Calculated properties

Compound & Functional & Shear modulus (VRH average) [GPa] & E_VRH [GPa] & Elastic constant C11 [GPa] & Elastic constant C12 [GPa] & Elastic constant C44 [GPa] & experiment \\
\hline
B1 KF & GGA-PBEsol & 18.32 & 46.58 & 71.99 & 14.97 & 13.52 & shear modulus = 16.7 GPa (isotropic average of measured elastic constants), Young's modulus = 42.58 GPa (NaCl structure, polycrystal, 298 K, Voigt-Reuss-Hill average of single-crystal constants, from single-crystal elastic constants), C11 = 65.6 GPa (single crystal, 300 K), C12 = 14.6 GPa (NaCl type, single crystal, 298 K), C44 = 12.5 GPa (cubic, single crystal, 298 K) \\